Computed values

pyrite-type SiAs2 [Pa-3]
functional: AM05
energy of formation: -0.03 eV per atom
experimental value: SiAs2 (Pbam): formation enthalpy = -11.1 kJ/mol (298 K, direct synthesis drop calorimetry)

BaO12Sm2Ti4 [Pm, monoclinic]
functional: HSEsol
volume: 11.8 Å³ per atom

body-centered cubic V
functional: RPBE
net moment: 0.00 μB per atom

FeO3Tm [Pnma, orthorhombic]
functional: PBE0
remark: 4f levels left out
calculated least direct gap: 4.43 eV